Simulation summary

Formula & Symmetry & Case & lab value & Method & Average volume per atom [Å3/atom] \\
\hline
C15 TaV2 & Fd-3m & - & volume = 15.29 Å³/atom (diffraction) & r²SCAN+SOC & 14.9 \\
Au$_{9}$InSn$_{2}$ & P2, No. 3 & biaxially strained by +3.6% in the (001) plane & - & PBEsol & 18.6 \\
RbGeBr2I & P4/mmm & - & - & PET-MAD-S 1.6 (machine-learned potential) & 35.8 \\
TiSi2O6 & C2 & +1% biaxial strain in the (100) plane & - & r2SCAN & 14.5 \\
BaPbTi2O6 & R3m & - & - & SevenNet-l3i5+D3(BJ) (machine-learned potential) & 12.8 \\
Cd$_{4}$HgZnS$_{6}$ & Cm, No. 8 & pressure: 4 GPa & - & Stillinger-Weber (force field) & 22.7 \\
Cr$_{5}$FeSe$_{3}$Te$_{3}$ & P3m1, No. 156 & biaxially strained by -0.5% in the (0001) plane & - & PBEsol & 18.3 \\
SiZr2TiO8 & Pmm2 & - & - & LDA & 10.1 \\